DFT results

| Compound | Symmetry | measured | Functional | Result |
|---|---|---|---|---|
| calcium molybdenum oxide Ca6MoO8 | No. 139 | - | r²SCAN+U | highest spin moment in any atom-centred sphere 1.12 μ_B |
| strontium scandium molybdenum oxide Sr4ScMoO8 | No. 10 | - | r²SCAN+U | highest spin moment in any atom-centred sphere 0.52 μ_B |
| manganese rhodium arsenide MnRhAs2 | No. 26 | - | r²SCAN | highest spin moment in any atom-centred sphere 3.35 μ_B; ΔE (lowest non-altermagnetic order minus lowest altermagnetic order) -88 meV per magnetic atom |
| ilmenite-type MnGeO3 | R-3 | ordered moment 4.6 μB (for Mn, 4.2 K, time-of-flight neutron powder diffraction) | r²SCAN+U | highest spin moment in any atom-centred sphere 4.16 μ_B |
| lanthanum aluminum germanide La3AlGe2 | No. 62 | - | r²SCAN | highest spin moment in any atom-centred sphere 0.18 μ_B; mean spin splitting ⟨ΔE_s⟩ of the filled bands (topmost 1 eV) 0.016 eV; average spin splitting in the lowest 1 eV of unoccupied states 0.023 eV; maximal spin polarization P of the charge current 19 %; ΔE (lowest non-altermagnetic order minus lowest altermagnetic order) 1.4 meV per magnetic atom |
| intermetallic VPd2Pt | No. 139 | - | r²SCAN | highest spin moment in any atom-centred sphere 1.46 μ_B |
| intermetallic CrFe6Al3 | No. 11 | - | r²SCAN | highest spin moment in any atom-centred sphere 2.87 μ_B |
| cesium manganese iodide | No. 194 | ordered moment 3.7 μB (powder, for Mn, neutron diffraction) | r²SCAN+U+rVV10 | highest spin moment in any atom-centred sphere 4.60 μ_B; ΔE (lowest non-altermagnetic order minus lowest altermagnetic order) -0.5 meV per magnetic atom |
| barium manganese platinum oxide Ba4Mn2PtO10 | No. 64 | - | r²SCAN+U | highest spin moment in any atom-centred sphere 2.47 μ_B; ΔE (lowest non-altermagnetic order minus lowest altermagnetic order) -1.2 meV per magnetic atom |
| strontium manganese gallium germanide SrMnGa2Ge | No. 123 | - | r²SCAN | highest spin moment in any atom-centred sphere 2.42 μ_B |
| VTeSe | No. 12 | - | r²SCAN+rVV10 | highest spin moment in any atom-centred sphere 1.39 μ_B |
| MnAs2S4 | No. 12 | - | r²SCAN+rVV10 | highest spin moment in any atom-centred sphere 4.28 μ_B |
| FrCoBr3 | P63/mmc | - | r²SCAN+U+rVV10 | highest spin moment in any atom-centred sphere 2.67 μ_B; ΔE (lowest non-altermagnetic order minus lowest altermagnetic order) -0.4 meV per magnetic atom |
| francium potassium chromium hydride Fr2KCrH6 | No. 225 | - | r²SCAN | highest spin moment in any atom-centred sphere 2.22 μ_B |
| silver zinc gold fluoride Ag2ZnAuF6 | No. 2 | - | r²SCAN | highest spin moment in any atom-centred sphere 0.52 μ_B |
| intermetallic Nb6VW | No. 38 | - | r²SCAN | highest spin moment in any atom-centred sphere 1.61 μ_B |